Calculated properties

With SCAN, we obtain for GaSc₃O₆ (R3) (-0.5% (0001) biaxial strain) a calculated band gap Eg of 4.9 eV.
Calculations on SnGe₃ (Cm) (shear strain of +1.5% between the [001] and [100] directions) with PBE+SOC yield a calculated band gap Eg of 0.0 eV.
With HSE06@PBE, we obtain for Li₄Cl₃Br (Cmmm) (under uniaxial strain of -1% in the [100] direction) a calculated band gap Eg of 6.6 eV.
Calculations on Sc3Y2Al3N8 (Cm) (-2.4% biaxial strain in the (010) plane, other dimensions held) with r²SCAN yield a calculated band gap Eg of 1.2 eV.
With HSE, we obtain for bismuth vanadate (P4/nbm) (+2% (001) biaxial strain) a calculated band gap Eg of 2.4 eV.
Calculations on Zr₂Ga₃Al₃ (I4̄m2) (biaxially strained by +1.6% in the (001) plane, cell otherwise fixed) with GGA-PBE yield a calculated band gap Eg of 0.0 eV.
With r²SCAN, we obtain for LaPdGa₂ (Cmmm) a calculated band gap Eg of 0.0 eV.
With GFN1-xTB (tight binding), we obtain for AlB₃N₃As (P3m1) (pressurized to 2 GPa) a calculated band gap Eg of 0.0 eV.
Calculations on zirconium tetrachloride (P2/c) (-1.2% (010) biaxial strain) with HSE06@PBE yield a calculated band gap Eg of 5.2 eV.
Calculations on Li2AgHF2 (P-3m1) with PBE+D3(BJ) (remark: doubtful: so small a gap may close between the k-points) yield a calculated band gap Eg of 0.0 eV.
In the lab, SnZrS3 (Pnma) shows a band gap of 1.16 eV (powder, optical measurement). Calculations on SnZrS3 (R3m) with GGA-PBEsol yield a calculated band gap Eg of 0.6 eV.
With HSE06@PBE, we obtain for GaAlSb₂ (R3m) (under uniaxial strain of -2.25% in the [0001] direction) a calculated band gap Eg of 0.6 eV.